DFT results

GW (G0W0@PBEsol) predicts that Ge3Bi10Se2Te21 [No. 8] (mid pair) has a calculated width of the largest electronic gap close to E_F of 0.726 eV and a calculated ε(lowest unoccupied) − ε(highest occupied) of 0.726 eV.

HSE06 gives Ga incorporated on the Mn sublattice (8-fold site) in Mn2La3Sb3O14 [No. 166] (1/4 substitution) (remark: doubtful) a calculated width of the largest electronic gap close to E_F of 1.177 eV.

PBEsol predicts that a neutral F-site vacancy in rhombohedral PbCsF3 (simulation box of 30 atoms) has a calculated width of the largest electronic gap close to E_F of 1.849 eV and a calculated ε(lowest unoccupied) − ε(highest occupied) of 0.276 eV.

r²SCAN+D3(BJ)-ATM gives Ge incorporated on the As sublattice (site 1 of 2) in Al3PAs2 [No. 186] (1/16 substitution) (remark: doubtful: the moment doesn't fit the electron count, so bands are partly filled on this k-mesh) a calculated width of the largest electronic gap close to E_F of 1.435 eV and a calculated ε(lowest unoccupied) − ε(highest occupied) of 0.000 eV.

As measured, TaLi3O4 (C2/c) has a smallest direct gap of 4.85 eV (diffuse reflectance). HSE03 predicts that beta-TaLi3O4 has a calculated width of the largest electronic gap close to E_F of 5.978 eV and a calculated ε(lowest unoccupied) − ε(highest occupied) of 5.978 eV.

HSE06 gives Y incorporated on the Sr sublattice (site 1 of 2) in Bi2Sr2O7 [No. 74] (1/8 substitution) a calculated width of the largest electronic gap close to E_F of 1.500 eV and a calculated ε(lowest unoccupied) − ε(highest occupied) of 0.000 eV.

r²SCAN+rVV10 predicts that As incorporated on the Te sublattice (site 4 of 4) in ordered GeS0.125Se0.375Te0.5 [No. 6] (1/8 substitution) has a calculated width of the largest electronic gap close to E_F of 0.430 eV and a calculated ε(lowest unoccupied) − ε(highest occupied) of 0.000 eV.

AK13 gives Pb incorporated on the Sb sublattice (site 2 of 4) in Bi2Sb4Te9 [No. 156] (1/12 substitution) a calculated width of the largest electronic gap close to E_F of 0.521 eV and a calculated ε(lowest unoccupied) − ε(highest occupied) of 0.000 eV.